Simulation summary

SnTe (space group P63/mmc), on the lattice of PbTe; PET-MAD-S 1.6 (machine-learned potential); bulk modulus: 30 GPa; vs measured: unstrained SnTe (Fm-3m): bulk modulus = 37.8 GPa (isotropic average of measured elastic constants)
triclinic HgGa<sub>2</sub>SSe<sub>3</sub> (space group P1, triclinic); PET-OMat-S+D3(BJ) (machine-learned potential); volume: 25 Å³ per atom
orthorhombic TaNbNi<sub>2</sub>Si<sub>2</sub> (space group Pmn2<sub>1</sub>, orthorhombic); HISS; volume: 13 Å³ per atom
trigonal Ti<sub>3</sub>Mo<sub>2</sub>Cu (space group P-3m1, trigonal); MVS; density of states within about 0.2 eV of the Fermi level: 0.863 states/eV per atom
double perovskite strontium aluminum niobate; SevenNet-l3i5 (machine-learned potential); volume: 12 Å³ per atom
trigonal MoSn<sub>4</sub>C<sub>5</sub> (space group P3m1, trigonal); DFT-PBEsol; density of states within about 0.2 eV of the Fermi level: 0.276 states/eV per atom
cubic TaW<sub>2</sub> (space group Fd-3m, cubic); DFT-PBEsol; volume: 17 Å³ per atom
tetragonal Cs<sub>3</sub>FeSe<sub>4</sub> (space group I4/mmm, tetragonal); vdW-DF-C09 (remark: not the ground state); density of states within about 0.2 eV of the Fermi level: 0.771 states/eV per atom; spin polarisation near the Fermi level: -27.87 %; largest spin moment on one atom: 2.904 μB
tetragonal indium(II) telluride, +1.6% uniaxial strain parallel to [001]; DFT-r2SCAN; onset of strong absorption (10 per μm): 1.863 eV; reflectance at 589 nm: 41.69 %; refractive index at 589 nm: 4.532; extinction coefficient at 589 nm: 0.696; refractive index at 193 nm: 1.030; extinction coefficient at 193 nm: 2.142
monoclinic PbCd<sub>2</sub>ZnSe<sub>4</sub> (space group Cm, monoclinic), (010)-plane biaxial strain: +1.6%; DFT-PBEsol; energy relative to the unstrained cell: 2.768 meV/atom; mean in-plane stress, positive in tension: 1.063 GPa
Cu7Au2 (space group P-31m); HSE12s; density of states within about 0.2 eV of the Fermi level: 0.195 states/eV per atom
monoclinic C<sub>11</sub>H<sub>7</sub>N (space group P2<sub>1</sub>, monoclinic); DFT (LDA); hole mass (harmonic mean over directions): 2.741 m_e
tetragonal TaPd<sub>8</sub> (space group I4/mmm, tetragonal); DFT (LDA); volume: 14 Å³ per atom
rhombohedral dimanganese trisulfide (Mn<sub>2</sub>S<sub>3</sub>) (space group R-3c, rhombohedral); PBEsol+DMFT; largest lasting moment of a d shell in the paramagnet: 2.126 μB; largest instantaneous moment of a d shell: 2.691 μB
orthorhombic Sn<sub>4</sub>Zn<sub>4</sub>Te<sub>3</sub>Se<sub>5</sub> (space group Cmm2, orthorhombic), Cmm2-type order, 25% pairs of dissimilar atoms; r2SCAN+rVV10; volume: 28 Å³ per atom
trigonal Sr<sub>3</sub>MgFe<sub>2</sub>O<sub>9</sub> (space group P-3m1, trigonal), (0001)-plane biaxial strain: -1.5%; LAK; electron effective mass: 0.62 electron masses